According to TASK, MgGa2SiAs4 (#42) has a calculated E_g of 1.7 eV.

At the DFT-PBEsol level, HfSn3O8 (#12) shows a reciprocal of the direction-averaged inverse hole effective mass of 1.537 mₑ.

At the rVV10 level, Ge8H26Al2N4 (#2) shows a cell volume per atom of 12 Å³ per atom.

At the r²SCAN-L level, TaNi4Al5 (P4/mmm) (remark: doubtful: it includes the strain energy of another functional's geometry) shows an E_f of -0.6 eV per atom.

According to PET-OMat-S+D3(BJ) (machine-learned potential), Bi3InS2Te4 (#160) has a VRH shear modulus G of 18.35 GPa, a Young's modulus (Voigt–Reuss–Hill average) of 48.06 GPa, an elastic stiffness constant C11 of 76.08 GPa, an elastic stiffness constant C12 of 34.47 GPa, an elastic stiffness constant C13 of 29.00 GPa and an elastic stiffness constant C33 of 51.26 GPa.

According to DFT (r2SCAN), InAlPAs (P3m1) (+3% uniaxial strain along [1-100], other dimensions held) has a calculated lowest direct band-gap energy E_dir of 1.136 eV.

According to DFT (r2SCAN), Ba2WAuO6 (C2/m) has a cell volume per atom of 15 Å³ per atom.

According to rev-vdW-DF2, TaTi2Se4Te2 (P3m1) (-2% biaxial strain in the (0001) plane) has a cell volume per atom of 24 Å³ per atom.

According to DFT (r2SCAN), Mg4NiPtS8 (#12) has a shortest S nearest-neighbour distance of 2.296 Å and a longest S bond length in the first coordination shell of 2.590 Å.

According to hybrid DFT (HSE06), KO (#64) (uniaxial [100] strain of -0.75%) has a longest O bond length in the first coordination shell of 1.492 Å and an avg. transverse strain ε_T of 0.207 %.

According to hybrid DFT (HSE06), WNi4Al3 (#139) (uniaxial [001] strain of +2%) has a calculated E_g of 0.0 eV.

At the vdW-DF2 level, Y2Pt3PdAl2 (#156) (uniaxial [0001] strain of -1.5%) shows a cell volume per atom of 20 Å³ per atom.

At the WC level, Ir8Ni3 (#12) (at 7.5 gigapascals) shows a mean density of states in a window of roughly ±0.4 eV centred on E_F of 1.161 states/eV per atom.

According to PET-MAD-S 1.6 (machine-learned potential), RaAg2SiS4 (#23) (remark: doubtful: it relaxed to a cell whose proportions differ from the given one's by over 8%) has a cell volume per atom of 24 Å³ per atom.

According to HSE03, MnPd2Pt9 (#123) (with the lattice vectors of MnCo2Pt9) (remark: doubtful) has a net spin moment of 0.7 Bohr magnetons per atom.

At the DFT (r2SCAN) level, Sr3Sn2GeF18 (R32) shows a median ħω of optical transitions of 14.75 eV.

According to AM05, BaLa2Ir (R-3m) (+1% biaxial strain in the (0001) plane) (remark: doubtful) has a mean Fermi velocity ⟨v_F⟩ of 2.908 10⁵ m/s.

According to rVV10, C16H11ClO (P1) has a calculated E_g of 2.1 eV.

At the DD-r²SCANH level, CsK2Ag3C6 (#12) shows a calculated E_g of 4.8 eV.

According to DFT (r2SCAN), Ta3B2 (P4/mbm) has a unit-cell edge length a of 6.188 Å, a c-axis length of 3.293 Å, a calculated density of 14.87 g/cm3, a nearest-neighbor distance averaged over all atoms of 2.241 Å, a shortest B nearest-neighbour distance of 1.896 Å and a longest B bond length in the first coordination shell of 1.896 Å. Experimentally, Ta3B2 (P4/mbm) has a = 6.184 Å (U3Si2 type) and a density of 14.923 g/cm³ (X-ray density).

At the DFT (r2SCAN) level, Ti3Zn (#139) shows an E_f of -0.1 eV per atom.

According to PET-OMat-S (machine-learned potential), Pd7Si (Fm-3m) (remark: without LO-TO splitting) has a highest optical phonon frequency at Γ of 239 1/cm.

At the DFT-PBEsol level, ScAg3As2O8 (#12) shows a cell volume per atom of 13 Å³ per atom.

According to PET-OMAD-S (machine-learned potential), Zn3Lu4Ga (#123) has a VRH shear modulus G of 35.65 GPa, a Young's modulus (Voigt–Reuss–Hill average) of 92.28 GPa, an elastic stiffness constant C11 of 102.4 GPa, an elastic stiffness constant C12 of 59.53 GPa, an elastic stiffness constant C13 of 61.69 GPa and an elastic stiffness constant C33 of 102.0 GPa.

According to hybrid DFT (HSE06), Al2TeSe2 (#1) has an E_f of -0.8 eV per atom.

According to DFT (r2SCAN), Cu2ZnSiS4 (#7) ((001) plane strained biaxially by -1.5%) has a cell volume per atom of 18 Å³ per atom. Experimentally, unstrained Cu2ZnSiS4 (Pmn21) has a volume of 18.26 Å³/atom (296 K, diffraction).

At the hybrid DFT (HSE06) level, TaTi3SiC2 (#63) shows a cell volume per atom of 13 Å³ per atom.

At the MS1 level, SrBi2O6 (#162) shows a cell volume per atom of 16 Å³ per atom. Measurements on it find a volume of 15.77 Å³/atom (diffraction).

According to rVV10, C5H5Cl3Zr (#11) (at 1.5 gigapascals) has a calculated lowest direct band-gap energy E_dir of 3.212 eV.

According to DFT-PBEsol, LaAg2Cd2 (#139) (with the lattice vectors of LaAg2Sn2) has a mean density of states in a window of roughly ±0.2 eV centred on E_F of 0.751 states/eV per atom.

According to hybrid DFT (HSE06), RuSi (P63/mmc) (remark: doubtful: the k-mesh, or the interpolation on it, may be too coarse) has a mean density of states in a window of roughly ±0.2 eV centred on E_F of 0.184 states/eV per atom.

At the DFT (r2SCAN) level, CaTl2As2 (P63/mmc) shows a cell volume per atom of 29 Å³ per atom.